rVV10 run on Br6 Pd1 S2 [P-1] finished: volume = 29 Å³/atom
Tersoff (force field) run on SiGe4 [R-3m], -1% biaxial strain in the (11-20) plane finished: volume = 22 Å³/atom
hybrid DFT (HSE06) run on B20 CrGe [P213], at 3 GPa (remark: doubtful) finished: volume = 14 Å³/atom
DFT (PBEsol) run on Cd2 Ni1 Re1 Zn4 [P4/mmm] finished: volume = 15 Å³/atom
DFT (PBEsol) run on Co1 Mn2 Pd3 Pt2 [Amm2] finished: volume = 14 Å³/atom
PET-OMAD-S (machine-learned potential) run on MgCdZn2S4 [I-42m], +0.75% biaxial strain in the (001) plane finished: volume = 21 Å³/atom
DFT (PBEsol) run on Ni3 W1 [P4/mmm] finished: volume = 12 Å³/atom
SevenNet-0 (machine-learned potential) run on Ge1 Pd1 Ti1 [P-6m2] finished: volume = 15 Å³/atom; vs observed: Ge1 Pd1 Ti1 (P-62m): volume = 15.52 Å³/atom (293 K, diffraction)
vdW-DF3-opt1 run on As2 Cl1 F1 H8 [F-43m] finished: volume = 11 Å³/atom
DFT (LDA) run on F14 N2 Pd1 [I4/m], +3% (001) biaxial strain finished: volume = 11 Å³/atom
BEEF-vdW run on As2 La8 S1 Se1 Te4 [C2/m] finished: volume = 32 Å³/atom
optB88-vdW run on HgCd4S5 [I-4] finished: volume = 26 Å³/atom